Q: What does SCAN give for As2 K2 Sn1 (No. 72) (remark: doubtful: it includes the strain energy of another functional's geometry)?
A: The formation energy is -0.50 eV atom⁻¹.

Task: estimate the PBEsol result for ordered W0.6Mo0.4 (No. 69) ((100) biaxial strain, ε = -2.4%).
Answer: a-axis lattice constant 3.206 Å, lattice constant b 4.343 Å, lattice parameter c 21.73 Å, density 16.32 g cm⁻³, average nearest-neighbor distance ⟨dNN⟩ 2.698 Å and minimum distance from Mo to its nearest neighbors 2.697 Å

Task: estimate the RPBE result for Cu1 In2 Ni3 (No. 187).
Answer: volume per atom 16.8 Å³/atom

Task: estimate the optB88-vdW result for Cr2 Hf1 Mo4 Nb1 (No. 123) (uniaxial strain ε = -1% along [001]) (remark: doubtful: the average over energy may be far from the value at the Fermi level itself, and can even change the other way).
Answer: electronic density of states near the Fermi level (within about 0.2 eV) 0.698 states/eV per atom

Q: What does WC give for Ni1 Pd1 Si4 (No. 166)?
A: The electronic density of states near the Fermi level (within about 0.2 eV) is 0.337 states/eV per atom.

Q: What does PBEsol give for NaLiGa2Se4 (C2221) (+0.5% uniaxial strain along [010])?
A: The maximum first-shell bond length around lithium is 2.641 Å and the mean lateral strain ε_lat is -0.118 %.

Q: What does rigid-ion Morse (force field) give for Ba1 Ca1 O6 Ti2 (No. 38) (remark: doubtful: it relaxed to a cell whose proportions differ from the given one's by over 8%)?
A: The volume per atom is 12.1 Å³/atom.

Q: What does SCAN give for C2 Nb1 Si1 (No. 160) (remark: doubtful: it includes the strain energy of another functional's geometry)?
A: The formation energy is 0.06 eV atom⁻¹.

Q: What does optB88-vdW give for AuCuSn2 (P-3m1)?
A: The calculated electronic band gap is 0.00 eV.

Q: What does PBEsol give for SrMgVO4 (I4mm)?
A: The electronic density of states near the Fermi level (within about 0.2 eV) is 0.336 states/eV per atom, the spin polarisation near the Fermi level is 83.76 % and the highest spin moment of any atom is 0.759 μB.

Task: estimate the GFN1-xTB (tight binding) result for ordered AlP0.4As0.6 (No. 160).
Answer: compression modulus 68 GPa

Q: What does PET-OMAD-S (machine-learned potential) give for C1 Si1 (No. 194)?
A: The energy per atom referenced to the P63mc structure is 725.6 meV per atom.

Task: estimate the PET-MAD-S 1.6+D3(BJ) (machine-learned potential) result for HfSnO4 (Cmmm) (-1.2% uniaxial strain along [001]).
Answer: volume per atom 12.2 Å³/atom

Task: estimate the r2SCAN result for HfZrTi2O8 (C2/m) (+1% biaxial strain in the (100) plane, other dimensions held).
Answer: electron effective mass m* 1.02 m_0

Task: estimate the LDA result for L12 Ni3Fe.
Answer: compression modulus 248 GPa

Task: estimate the r2SCAN result for ordered Ge0.1Si0.9 (No. 160).
Answer: volume per atom 20.3 Å³/atom

Task: estimate the PBE result for ordered Hf0.5Zr0.5Se2 (No. 119) (uniaxial strain ε = +3% along [001]).
Answer: E_strained − E_unstrained 1.811 meV per atom and axial stress under uniaxial loading (tensile positive) 0.711 GPa

Q: What does r2SCAN give for As2 Mn1 Nb1 (No. 164) ((0001) biaxial strain, ε = -1%)?
A: The magnetic moment is 0.67 μB per atom.

Q: What does PBEsol give for MgCdSn2O4 (P3m1) (on the lattice of MgCdZn2O4)?
A: The electronic density of states near the Fermi level (within about 0.2 eV) is 0.140 states/eV per atom.

Task: estimate the PBEsol result for Mo1 Pt1 Si4 Ti2 (No. 6) ((001) biaxial strain, ε = +2%) (remark: doubtful: the average over energy may be far from the value at the Fermi level itself, and can even change the other way).
Answer: electronic density of states near the Fermi level (within about 0.2 eV) 0.687 states/eV per atom

Q: What does PBEsol give for a two-dimensional structure of ordered Hf0.75Ti0.25S2 (+1% in-plane biaxial strain)?
A: The average nearest-neighbor distance ⟨dNN⟩ is 2.487 Å, the thickness d from the bottommost to the topmost atom is 2.923 Å, the minimum distance from Hf to its nearest neighbors is 2.509 Å and the maximum first-shell bond length around hafnium is 2.548 Å.

Task: estimate the GFN1-xTB (tight binding) result for Mo1 Nb1 Se8 W2 (No. 25) (uniaxial strain ε = +3% along [001]).
Answer: volume per atom 19.1 Å³/atom

Q: What does PBE+U give for Cr1 Cu1 F6 Pt1 (No. 163)?
A: The magnetic moment is 0.56 μB per atom.

Task: estimate the MACE-MPA-0 (machine-learned potential) result for Li2 O1 (No. 224).
Answer: softest optical mode frequency at q = 0 (negative if unstable) -46.69 cm^-1

Task: estimate the PBE result for In2GaAlSe6 (R3) (+2.25% uniaxial strain along [0001], other dimensions held) (remark: doubtful).
Answer: electronic density of states near the Fermi level (within about 0.2 eV) 0.016 states/eV per atom

Task: estimate the PET-OMAD-S+D3(BJ) (machine-learned potential) result for Cs2LiInCl6 (Fm-3m).
Answer: volume per atom 25.3 Å³/atom
In the lab, Cs2LiInCl6 (R-3m) shows a volume of 28.02 Å³/atom (diffraction).

Q: What does HSE06@PBE give for a two-dimensional structure of Al2 B1 N3 (-1% in-plane biaxial strain)?
A: The E_vac − E_CBM is 1.76 eV.

Task: estimate the HSE06+D3(BJ)-ATM result for Mg2CdZnO4 (C2/m) (-2% biaxial strain in the (100) plane) (remark: doubtful: it includes the strain energy of another functional's geometry).
Answer: E_strained − E_unstrained 1.608 meV per atom

Q: What does GW (G₀W₀@PBE) give for InAlN2 (P3m1) (+2% biaxial strain in the (11-20) plane)?
A: The calculated electronic band gap is 1.56 eV.
When Al0.5In0.5N (alloy, wurtzite, P63mc) is measured, the optical gap is 2.56 eV (film, sputtered on sapphire, degenerate n-type 10^20-10^21 cm-3, Burstein-Moss shifted).

Task: estimate the MACE-MPA-0 (machine-learned potential) result for Ga1 Mg1 Mn2 Ni4 (No. 166).
Answer: Voigt–Reuss–Hill shear modulus 43.37 GPa, Hill Young's modulus EH 117.8 GPa, elastic tensor component C11 254.4 GPa, elastic tensor component C12 101.0 GPa, elastic tensor component C13 66.14 GPa and elastic tensor component C33 270.4 GPa

Task: estimate the HSE06@PBE result for rutile SnO2 (uniaxial strain ε = +3% along [001]).
Answer: calculated electronic band gap 2.51 eV
In the lab, unstrained SnO2 (P42/mnm) shows a band gap of 3.62 eV (300 K).

Q: What does r2SCAN give for PbCaSn2O6 (P4/mmm)?
A: The formation energy is -1.94 eV atom⁻¹.